DFT results

When ZrCoSi (Pnma) (+1.5% biaxial strain in the (100) plane) is calculated with HSE06, the mean atomic volume is 14.8 A^3/atom.
When CaZnBiSb (I4/mmm, #139) (biaxially strained by +1% in the (100) plane) is calculated with LDA, the calculated band gap is 0.00 eV.
We ran PET-OMat-S (machine-learned potential) on TaAl₂ (Pnma, #62) and found that its formation energy from the elements is -0.27 eV/atom.
When AgF₂ (argentic fluoride) (Immm, #71) (biaxially strained by +4.5% in the (010) plane) is calculated with vdW-DF-cx, the density of electronic states g(E) within roughly 0.2 eV on either side of the Fermi level is 0.984 states/eV per atom, the mean Fermi speed is 1.563 10⁵ m/s and the half-trace of the in-plane stress tensor (compression negative) is 4.288 GPa.
We ran PBEsol on In₂HfC (P6₃/mmc, #194) and found that its mean atomic volume is 18.0 A^3/atom.
When V₅Te₄ (I4/m, #87) (P = 6 GPa) is calculated with r2SCAN (remark: doubtful: the run may have ended in a false, metastable or unconverged electronic or spin state), the volume change is -16.67 %.
When Mg₅Cd (Amm2, #38) is calculated with rMS-RPBEl, the formation energy from the elements is -0.05 eV/atom.
Measurements on unstrained Ag6Si2O7 (P2/c) find a volume of 13.57 Å³/atom (diffraction). When Ag₆Si₂O₇ (silver disilicate) (P2/c, #13) (-1.5% [010] uniaxial strain) is calculated with PET-MAD-S 1.6 (machine-learned potential), the mean atomic volume is 13.3 A^3/atom.
When alpha-molybdenum diboride (P6/mmm, #191) is calculated with r²SCAN-L, the density of electronic states g(E) within roughly 0.2 eV on either side of the Fermi level is 0.518 states/eV per atom and the mean Fermi speed is 6.188 10⁵ m/s.
When fluorite-type PtSn₂ (biaxially strained by -0.75% in the (111) plane) is calculated with LDA+SOC, the density of electronic states g(E) within roughly 0.2 eV on either side of the Fermi level is 0.373 states/eV per atom and the mean Fermi speed is 8.085 10⁵ m/s.
We ran PBEsol on Li₃AgLu₄Te₈ (P3̄m1, #164) and found that its lowest photon energy hν with α ≥ 10 μm⁻¹ is 1.687 eV, its optical reflectivity at a wavelength of 589 nm is 41.73 %, its n at 589 nm is 4.091, its Im(ñ) at 589 nm is 1.472, its n at 193 nm is 1.593 and its Im(ñ) at 193 nm is 2.276.
When Y₂MnNi₄As₃ (P4̄m2, #115) is calculated with PBEsol, the softest optical mode frequency at q = 0 (negative if unstable) is 83.05 cm^-1.